rhombohedral neodymium aluminum oxide by PBE → atomic volume 10.9 Å3/atom; vs experiment: volume = 10.69 Å³/atom (diffraction)
calcium boride (CaB6) (Pm-3m) by LAK → lattice constant a 4.148 Å; vs experiment: a = 4.145 Å (cubic)
hcp titanium by LDA → atomic volume 16.1 Å3/atom; vs experiment: volume = 17.64 Å³/atom (diffraction)
dineodymium tritelluride (Nd2Te3) (Pnma) by vdW-DF2 → lattice constant a 12.680 Å, unit-cell edge length b 4.553 Å, lattice constant c 12.542 Å; vs experiment: a = 12.186, b = 4.387, c = 11.869 Å (153 K, diffraction, on the paper's own axes)
willemite-type zinc orthogermanate, structure from r2SCAN relaxation by PBEsol with ACBN0's U's → calculated band gap Eg 4.30 eV; vs experiment: band gap = 4.68 eV
livingstonite HgS8Sb4 by r2SCAN, corrected for spin-orbit coupling → E_f -0.27 eV per atom
zinc-blende gallium monophosphide by revPBE+D3 → rigidity modulus μ of the isotropic aggregate 53.3 GPa, Young's modulus (isotropic average) 133 GPa, effective isotropic Poisson ratio 0.245, c11 135 GPa, c12 62.4 GPa, c13 62.4 GPa; vs experiment: shear modulus = 56.5 GPa, Young's modulus = 139 GPa (polycrystal, 298 K), Poisson's ratio = 0.31 (single crystal), C11 = 141.4 GPa (single crystal, 300 K), C12 = 62 GPa (zincblende, 300 K)
holmium(III) nitride (HoN) (Fm-3m) by vdW-DF-cx → lattice constant a 4.832 Å; vs experiment: a = 4.874 Å (NaCl type)
B1 lead monosulfide by revPBE+D3 → electronic contribution to the dielectric constant 16.6; vs experiment: electronic permittivity = 17 (298 K)
zinc-blende beryllium telluride by revTPSS → incompressibility 57 GPa; vs experiment: bulk modulus = 66.8 GPa
farringtonite magnesium orthophosphate by revPBE → E_f -2.48 eV per atom; vs experiment: formation enthalpy = -3780.7 kJ/mol, or -3.0141 eV/atom (farringtonite, 298 K)
beta-ruthenium tetraphosphide, structure from r2SCAN relaxation by DD-r2SCANH with spin-orbit coupling → calculated smallest direct band-gap energy Eg,dir 1.87 eV; vs experiment: band gap = 0.64 eV (h, triclinic, powder, 400 to 550 K, thermal gap, twice the resistivity activation energy, resistivity vs temperature)
NiWO4 (P2/c) by PBEsol → E_f -1.72 eV per atom; vs experiment: formation enthalpy = -1128 kJ/mol (298 K)
Cs2Hg3S4 (Ibam) by r2SCAN+D3 → atomic volume 29.3 Å3/atom; vs experiment: volume = 29.19 Å³/atom (293 K, diffraction)
zinc gallium oxide spinel by optB88-vdW → c33 241 GPa, c44 109 GPa, c66 109 GPa
NaCl-type barium monoselenide by PBE → c33 80.1 GPa, c44 15.7 GPa, c66 15.7 GPa